Calculated properties

monoclinic InGaAl₂O₆ (Cm), point defect Pb(In), substitution level 1/4; DFT-LDA; computed maximum gap around the Fermi energy: 1.263 eV; computed HOMO-LUMO gap: 0.000 eV
trigonal Mg₂Hg₂Se₃Te (P3m1); DFT-LDA; computed HOMO-LUMO gap: 0.078 eV
CdP4 (P21/c), (010) surface, 5.1 Å film; GGA-PBEsol (remark: doubtful: the cells may differ in a second way, such as a distortion that only some of them made, so their differences needn't come from the stated change); IP: 5.07 eV
rhombohedral GeSb₂Se₂Te₂ (R3m), freestanding sheet, 2 ML; rVV10; mean nearest-neighbour (NN) spacing: 2.913 Å; vertical height h between the lowest and highest atoms: 24.64 Å; avg. interlayer spacing: 13.69 Å
triclinic Cs₂Zn₂B₂AsP₃O₁₆ (P1); MACE-MPA-0 (machine-learned potential); volume: 15.7 Å³/atom
4H-GaSe; PBE0@PBE; computed E_gap: 2.16 eV [measured: GaSe (P63mc): band gap 2.3 eV (film, 3 layers, 77 K, scanning tunnelling spectroscopy)]
monoclinic Hf₄Zr₂C₃N₃ (Cm); DFT-LDA; DOS within ~0.4 eV of EF: 0.227 states/eV per atom
(100) orthorhombic Ge₂Si surface (Pmn2₁), H-passivated thin film, t = 7.8 Å; DFT-LDA; γ (relative to bulk and molecular H₂): 0.228 J m-2
wurtzite ZnTe (P63mc), Ga substituting for Zn, under +1% of biaxial strain in the (0001) plane, 25% Ga; GGA-PBE; a-axis lattice constant: 4.403 Å; lattice parameter c: 7.322 Å; average distance from the impurity site to the 4 nearest atoms: 2.791 Å; relative change in mean atomic volume: 2.995 %
monoclinic As₂Se₃ (C2/m); PBE+D3(BJ); CBM effective mass: 0.21 m_0 [measured: As2Se3 (phase not stated): electron mass 0.36 m_e]
(010) monoclinic Au₃In₂Sb surface (C2/m), t_film = 5.2 Å; GGA-PBEsol; specific surface energy: 0.41 J m-2
orthorhombic HfO₂ (P2₁2₁2); GGA-PBEsol; volume: 10.7 Å³/atom [measured: HfO2 (P21/c): volume 11.53 Å³/atom (diffraction)]
(010) orthorhombic GeSc₂Se₂Te₂ surface (Imm2), t_film = 5.7 Å; GGA-PBEsol; specific surface energy: 0.27 J m-2
monoclinic NbMoS₄ (C2/m), freestanding sheet, 1L; PBE+D3(BJ); heat of formation: -0.98 eV atom⁻¹
orthorhombic ordered W₀.₂₅Mo₀.₇₅S₂ (Pmm2), point defect Moᵢ⁰, 24-atom supercell, elemental reference states; r2SCAN+D3(BJ) (remark: doubtful); E_f: 2.36 eV
W2Ni (I4/mmm), (110) surface, 9.0 Å film; RPBE; DOS within ~0.2 eV of EF: 1.750 states/eV per atom
trigonal Cs₄Au₆S₅ (P31m), point defect Csᵢ⁰, 30-atom supercell; GGA-PBEsol; largest displacement of a host atom: 1.449 Å
rhombohedral MnZnTe₂ (R3m); PET-OMat-S (machine-learned potential) (remark: not the ground state); volume: 30.9 Å³/atom
Si5Ge3 (P-43m); SCAN; computed E_gap: 0.70 eV
hexagonal HgSbTe₂ (P6̄m2); MACE-MPA-0 (machine-learned potential); volume: 38.3 Å³/atom
cubic HgTe (F4̄3m); GGA-PBE; bulk modulus B: 34 GPa [measured: bulk modulus 47.59 GPa]
(001) delta-HfN surface, t_film = 13.5 Å; GGA-PBEsol; specific surface energy: 1.71 J m-2
(112̄0) 2H-Ge surface, H-passivated thin film, t = 8.0 Å; GGA-PBEsol; nucleus-to-nucleus film thickness excluding hydrogen atoms: 5.925 Å; shortest distance between non-H atoms: 2.437 Å
cubic CsRbKCrF₆ (F4̄3m), point defect V(Rb)⁰, 40-atom supercell; r²SCAN; average nearest-neighbor outward relaxation at the defect site: 0.170 Å; largest displacement of a host atom: 0.188 Å
monoclinic Sb₄SSeTe₄ (Pm), freestanding sheet, 2 ML; PBE+D3(BJ); mean nearest-neighbour (NN) spacing: 2.901 Å; vertical height h between the lowest and highest atoms: 17.07 Å; avg. interlayer spacing: 9.770 Å
tetragonal Cu₂GaAlS₄ (I4̄), point defect V(Cu)⁰ (site 1 of 2), biaxial ε∥ = +2.25% on (001), 32 atoms/cell; GGA-PBE; maximum atom-resolved spin moment: 0.085 μ_B
rhombohedral ordered Hf₀.₅Zr₀.₅C (R3̄m), point defect P(C), substitution level 1/14; GGA-PBEsol; a-axis lattice constant: 3.313 Å; lattice parameter c: 16.20 Å; average distance from the impurity site to the 6 nearest atoms: 2.463 Å; relative change in mean atomic volume: 2.940 %
(010) monoclinic ordered Mg₀.₅Zn₀.₅O surface (C2/m), t_film = 4.5 Å; MACE-MPA-0+D3(BJ) (machine-learned potential); specific surface energy: 2.23 J m-2
rhombohedral Sc₄Al₃GaO₁₂ (R3); rSCAN; computed E_gap: 4.95 eV
monoclinic RuNiSi₄ (C2/m); DFT-LDA (remark: doubtful: it includes the strain energy of another functional's geometry); heat of formation: -0.43 eV atom⁻¹
tetragonal CdInGaSe₄ (I4̄); GGA-PBE; a-axis lattice constant: 5.858 Å; lattice parameter c: 11.57 Å
Ni2PAs (P-6m2), (11-20) surface, 5.2 Å film; PET-OMat-S (machine-learned potential); specific surface energy: 1.04 J m-2